First-principles data

| formula | symmetry | experiment | theory | result |
|---|---|---|---|---|
| Rb2HgBr3Cl | No. 71 | - | HSE06 hybrid DFT | theoretical energy band gap 2.03 eV |
| CaMoO3(SeO3) | No. 2 | - | r2SCAN meta-GGA | hole mass 2° off the c-axis 3.9 m_e; effective mass of holes in a direction inclined at 6° to [1−10] 10 m_e; effective mass of holes in a direction inclined at 15° to [110] 24 m_e |
| NdAsO4 | P21/c | - | r2SCAN meta-GGA | 2p orbital population per O atom (occupied states) 4.9; centre of gravity of the occupied O 2p states with respect to the top of the valence band -1.96 eV |
| Ba2CaSnS4 | No. 10 | - | r2SCAN+SOC | VB spin splitting 0.00 meV; coefficient α of the SOC-induced valence-band spin splitting 0.00 eV Å; energy separation of the spin-split conduction bands 0.00 meV; conduction-band spin-splitting coefficient α 0.00 eV Å |
| Cs3LaEr2Se6 | No. 12 | - | r2SCAN+rVV10 | effective mass of electrons 0.50 m_e |
| Y3IrPt2In3 | No. 189 | - | r2SCAN meta-GGA | unscreened intraband plasma energy 3.88 eV; lowest unscreened intraband plasma energy over electric-field directions 3.56 eV; lowest volume plasmon energy Ep 12.98 eV; solar absorptance αs (opaque) 45 %; visible light transmittance of a 10 nm film 32 %; width of the energy range where the principal components of Re ε differ in sign 0.00 eV |
| KAlGe3O8 | No. 8 | - | r2SCAN meta-GGA | electron DOS mass mde 0.37 m_e; Nc at room temperature 5.7e+18 per cm³; splitting between the lowest and second-lowest conduction bands 1.99 eV; hole effective mass 2.4 m_e; mdh* 2.3 m_e; Nv at room temperature 9e+19 per cm³ |
| V2WSi6 | No. 21 | - | r2SCAN meta-GGA | bulk modulus B0 201 GPa |
| Pr2TeS2 | No. 164 | - | r2SCAN+rVV10 | ΔE(VB1–VB2) 0.25 eV |
| La6Au2ON | No. 14 | - | r2SCAN+rVV10 | 2p orbital population per O atom (occupied states) 4.8; occupied O 2p band centre relative to EF -5.13 eV; 2p orbital population per N atom (occupied states) 3.9; occupied N 2p band centre relative to EF -3.18 eV |
| Co21B6Sb2 | Fm-3m | - | r2SCAN meta-GGA | density of states at the Fermi level 0.88 per eV per atom |
| BiCoRuO6 | P312 | - | r2SCAN+U | mean Bader basin volume V_Bader of Bi 16.2 Å^3; mean Bader basin volume V_Bader of Co 7.0 Å^3; mean Bader basin volume V_Bader of Ru 9.6 Å^3; mean Bader basin volume V_Bader of O 12.0 Å^3 |
| Cs3RbAu2As2 | Pm | - | r2SCAN+rVV10 | atomic volume 34.6 Å3/atom |
| fcc In | - | In (I4/mmm): plasma energy = 10.9 eV (unrestricted Drude plus two-Lorentz fit) | r2SCAN meta-GGA | plasma energy 10.65 eV; rms Fermi velocity ⟨v_F²⟩^(1/2) 15.7 ×10⁵ m/s; resistivity–mean free path product (ρλ) 7.17 ×10⁻¹⁶ Ω m² |
| Mg2Ni2Al3 | No. 12 | - | r2SCAN meta-GGA | L* 80; a* (CIELAB colour) -2; CIELAB yellow-blue coordinate b* 2; chroma in the CIE L*a*b* colour space 3 |
| YAg5Se4 | No. 71 | - | r2SCAN meta-GGA | minimum Ag–Se interatomic distance 2.66 angstrom; minimum Y–Se interatomic distance 2.91 angstrom |
| Sc5ZrCu4 | No. 123 | - | r2SCAN meta-GGA | density of states at the Fermi level 0.74 per eV per atom |
| La3AlVSe7 | No. 173 | - | r2SCAN+rVV10 | formation energy per atom -1.91 eV atom⁻¹ |
| B19 WIr | - | - | r2SCAN meta-GGA | bulk modulus B0 359 GPa |
| Ti3Pd2Pt3 | No. 71 | - | r2SCAN meta-GGA | L* 77; a* (CIELAB colour) 0.00; CIELAB yellow-blue coordinate b* -1; chroma in the CIE L*a*b* colour space 1 |
| Sc6MgSb2 | No. 189 | - | r2SCAN meta-GGA | average Bader charge of Sc 1.03 e; average Bader charge of Mg -1.79 e; average Bader charge of Sb -2.20 e |
| LiUSiO5 | No. 15 | - | r2SCAN+U | electric field gradient (EFG) Vzz at lithium nuclei 0.20 ×10²¹ V/m²; (Vxx − Vyy)/Vzz at the Li site 0.96; modulus of the lithium nuclear quadrupole coupling e²Qq/h 0.197 MHz; frequency of the uppermost Li NQR line 0.113 MHz; electric field gradient (EFG) Vzz at silicon nuclei 0.99 ×10²¹ V/m²; (Vxx − Vyy)/Vzz at the Si site 0.73 |
| MgMn2O4 | No. 8 | - | HSE06 hybrid DFT | max. abs. magnetic moment per Mn atom (within atomic spheres) 3.97 μB; max. abs. magnetic moment per O atom (within atomic spheres) 0.13 μB |
| CaPd3Pt2 | No. 191 | - | r2SCAN meta-GGA | real dielectric function ε1(633 nm) -10; ε2 at 633 nm 20 |
| Sc3Ni2PdSn3 | P-62m | - | r2SCAN meta-GGA | minimum Ni–Sn interatomic distance 2.63 angstrom; minimum Pd–Sn interatomic distance 2.73 angstrom; minimum Sc–Ni interatomic distance 2.87 angstrom |
| KBiSn2Br8 | P2/m | - | r2SCAN+rVV10 shifted to the HSE06 gap | refractive index along the b axis at 589 nm 2.34; refractive index at 589 nm in a direction 38° from the a axis 2.41; n at 589 nm along the indicatrix axis 39° from the crystallographic c axis 2.60 |
| L21 Ni2MnIn | - | - | r2SCAN meta-GGA | real dielectric function ε1(633 nm) -2.4; ε2 at 633 nm 14 |
| Sc4Cu2ZnAl | No. 166 | - | r2SCAN meta-GGA | G-modulus 42.5 GPa; Young's modulus of elasticity 110 GPa; Poisson ratio 0.29; density 4.59 g/cm³; bulk modulus −V(∂P/∂V) 87.9 GPa; elastic anisotropy index Aᵁ 1.4 |
| Zr2Pd3Pt3 | No. 47 | - | r2SCAN meta-GGA | N(EF) with SOC 0.14 per eV per atom |
| La2NiZn3Ga4 | No. 115 | - | r2SCAN meta-GGA | bulk modulus B0 86 GPa |
| Ba2Au4ZnIn3 | No. 115 | - | r2SCAN meta-GGA | density 9.54 g/cm³ |
| KSrAs | Pnma | - | r2SCAN+rVV10 | electric field gradient (EFG) Vzz at potassium nuclei -0.82 ×10²¹ V/m²; (Vxx − Vyy)/Vzz at the K site 0.82; modulus of the potassium nuclear quadrupole coupling e²Qq/h 1.20 MHz; frequency of the uppermost K NQR line 0.665 MHz; electric field gradient (EFG) Vzz at strontium nuclei 3.18 ×10²¹ V/m²; (Vxx − Vyy)/Vzz at the Sr site 0.44 |